Computed values

Compound & Space group & Case & Functional & Remark & Cell volume per atom [Å3/atom] & measured \\
\hline
CdCoOS & P4/nmm & - & hybrid DFT (HSE06) & doubtful & 17 & - \\
ScAuAg & I4mm & -2% uniaxial strain along [110] & r2SCAN+SOC & - & 18 & - \\
TaIr₂In & Fm3̄m & - & DFT (PBEsol) & - & 16 & - \\
La₂GaTe & R3̄m & - & optB88-vdW & - & 33 & - \\
Cs₂SnCl₄Br₂ & I4/mmm & - & DFT (PBEsol) & - & 32 & - \\
Pt₃RhCu₂Al₆ & I4mm & - & hybrid DFT (HSE06) & - & 14 & - \\
Hf3VO8 & Immm & - & hybrid DFT (HSE06) & - & 12 & - \\
Ag2In2TeS3 & C2 & - & MACE-MPA-0 (machine-learned potential) & - & 28 & - \\
Ta₂Sn₂S₇Se & P3m1 & - & HSE06+D3(BJ) & - & 20 & - \\
gallium arsenide (GaAs) & P4/nmm & - & r2SCAN+rVV10 & doubtful: it relaxed to a cell whose proportions differ from the given one's by over 8% & 21 & GaAs (F-43m): volume = 22.59 Å³/atom (diffraction) \\
scandium(III) selenide (Sc₂Se₃) & P2₁/m & - & DFT (PBEsol) & - & 24 & - \\
NaAg₂AuS₂ & C2/m & - & SevenNet-l3i5 (machine-learned potential) & - & 30 & - \\
Ca₄Si₂Se₇S & Pm & +1.6% isotropic strain within the (100) plane & PET-OMAD-S+D3(BJ) (machine-learned potential) & - & 24 & - \\
silver gallium selenide (AgGaSe₂) & P3m1 & - & hybrid DFT (HSE06) & - & 22 & AgGaSe2 (I-42d): volume = 24.26 Å³/atom (diffraction) \\
Au₆In & P4/mmm & - & hybrid DFT (HSE06) & - & 19 & - \\
GeSi₆C & R3m & under 5 GPa pressure & GFN1-xTB (tight binding) & - & 19 & - \\
ordered Ge₀.₂₅Si₀.₇₅ & R3m & +1.6% isotropic strain within the (0001) plane & DFT (r2SCAN) & - & 21 & - \\
SrCaMgN₆C₆O₆ & R3 & - & vdW-DF2 & - & 11 & - \\
Mo₇Au & P4/mmm & - & PET-OMAD-S (machine-learned potential) & - & 16 & - \\
KRbLaYTe₄ & P2/m & - & r2SCAN+D3(BJ)-ATM & - & 38 & - \\
Pb₄CaTe₅ & I4/mmm & - & DFT (r2SCAN) & - & 35 & - \\
cadmium thioaluminate (CdAl₂S₄) & P4̄2m & - & DFT (r2SCAN) & - & 23 & CdAl2S4 (I-4): volume = 22.82 Å³/atom (diffraction) \\
KLiO & Cmce & - & PET-OMAD-S+D3(BJ) (machine-learned potential) & - & 13 & - \\
zinc-blende CdSe & F-43m & -1% uniaxial strain along [110] & DFT (PBEsol) & - & 28 & unstrained CdSe (P63mc): volume = 28.05 Å³/atom (diffraction) \\